{"formula": "AlB2N2P", "sg": "Cm", "case": "-1.5% uniaxial strain along [001]", "xc": "GW (G0W0 from PBE)", "calculated bandgap energy [eV]": 1.76}
{"formula": "Al5InP6", "sg": "P31m", "xc": "r2SCAN", "calculated bandgap energy [eV]": 2.19}
{"formula": "NiAuRuAl", "sg": "Pmmm, orthorhombic", "case": "9 GPa", "xc": "PBEsol", "near-Fermi-level density of states (DOS, window half-width ≈ 0.2 eV) [states/eV per atom]": 0.831, "⟨v_F⟩ [10⁵ m/s]": 2.565}
{"formula": "TaVSn2S6TeSe", "sg": "P3m1, trigonal", "case": "biaxially strained by +2.4% in the (0001) plane", "xc": "rVV10", "(0001) out-of-plane strain [%]": -1.804}
{"formula": "wurtzite CuH", "case": "biaxially strained by -2% in the (10-10) plane", "xc": "CHGNet 0.3.0 (machine-learned potential)", "volume [Å3/atom]": 8.0, "observed": "unstrained CuH (P63mc): volume = 8.36 Å³/atom (diffraction)"}
{"formula": "ZrSiO4", "sg": "P4/nbm, tetragonal", "case": "applied [100]–[001] shear of +1.5%", "xc": "MACE-MPA-0+D3(BJ) (machine-learned potential)", "strain energy per atom [meV per atom]": 0.645, "shear stress τ [GPa]": 1.386}
{"formula": "GaSc3O6", "sg": "R3", "xc": "PBEsol", "D_calc [g/cm3]": 4.494, "average nearest-neighbour interatomic distance [Å]": 2.009, "a-axis lattice constant [Å]": 5.245, "unit-cell edge length c [Å]": 13.99, "average distance from the Sc site to its 6 nearest neighbors [Å]": 2.119}
{"formula": "MgCdTe2", "sg": "P3m1, trigonal", "xc": "LDA", "CBM effective mass [m0]": 0.10}
{"formula": "RbK5Cl6", "sg": "C2/m, monoclinic", "case": "biaxially strained by +2.25% in the (100) plane", "xc": "PBEsol", "directional harmonic mean hole mass ⟨1/m_h*⟩⁻¹ [m0]": 1.596, "strain energy per atom [meV per atom]": 2.200, "half-trace of the in-plane stress tensor (compression negative) [GPa]": 0.536}
{"formula": "InAlP2", "sg": "P-4m2, tetragonal", "xc": "B3PW91", "calculated bandgap energy [eV]": 2.79, "observed": "Al0.5In0.5P (alloy, F-43m): smallest direct gap = 2.61 eV (film, 6e+17 carriers per cm³, p-type cladding layer in laser structure, photoreflectance)"}
{"formula": "Fe2Co3Ni3", "sg": "P-4m2", "case": "-2% biaxial strain in the (001) plane", "xc": "MEAM (force field)", "volume [Å3/atom]": 11.1}
{"formula": "W4Mo2Ir3Ag3", "sg": "Pm", "xc": "PBEsol", "near-Fermi-level density of states (DOS, window half-width ≈ 0.4 eV) [states/eV per atom]": 0.641}
{"formula": "Mn5Ge2Si", "sg": "Pbam, orthorhombic", "xc": "PBE", "volume [Å3/atom]": 12.4}
{"formula": "LaBiAl2O6", "sg": "R32, rhombohedral", "xc": "HSE06@PBE", "calculated bandgap energy [eV]": 3.85}
{"formula": "HgCdS2", "sg": "P4/mmm", "case": "on the lattice of HgZnS2", "xc": "PBEsol", "near-Fermi-level density of states (DOS, window half-width ≈ 0.2 eV) [states/eV per atom]": 0.245, "⟨v_F⟩ [10⁵ m/s]": 6.102}
{"formula": "Ge3C", "sg": "P3m1, trigonal", "case": "biaxially strained by +1.2% in the (10-10) plane", "xc": "GFN1-xTB (tight binding)", "volume [Å3/atom]": 18.6}
{"formula": "Ga2CS", "sg": "R3m", "case": "+1% uniaxial strain along [0001]", "xc": "PBE", "directional harmonic mean hole mass ⟨1/m_h*⟩⁻¹ [m0]": 0.291, "strain energy per atom [meV per atom]": 0.427, "applied uniaxial stress (σ > 0 for tension) [GPa]": 0.821}
{"formula": "NaSbTe2", "sg": "P4/mmm, tetragonal", "xc": "PBEsol", "formation energy [eV/atom]": -0.34}
{"formula": "CaPbSn2O6", "sg": "P4/mmm, tetragonal", "case": "15 GPa", "xc": "PBEsol", "calculated bandgap energy [eV]": 2.63}
{"formula": "La2YLuO6", "sg": "P3m1, trigonal", "xc": "PBE", "CBM effective mass [m0]": 1.65}
{"formula": "Y2O2Se", "sg": "P-3m1, trigonal", "case": "+2% [0001] uniaxial strain, lateral dimensions fixed", "xc": "PBE", "remark": "without LO-TO splitting", "highest-frequency Γ mode without LO–TO splitting [cm^-1]": 435}
{"formula": "MgZn3O4", "sg": "Cm, monoclinic", "xc": "PBE", "calculated direct band gap [eV]": 1.227, "observed": "MgZn3O4 (alloy, P63mc): band gap = 3.83 eV (film, optical absorption)"}
{"formula": "Pt2IrNiSi4", "sg": "Pm", "xc": "MACE-MPA-0 (machine-learned potential)", "remark": "without LO-TO splitting", "highest-frequency Γ mode without LO–TO splitting [cm^-1]": 410}
{"formula": "InAl4", "sg": "R-3m, rhombohedral", "xc": "PBE+D3(BJ)", "near-Fermi-level density of states (DOS, window half-width ≈ 0.2 eV) [states/eV per atom]": 0.436}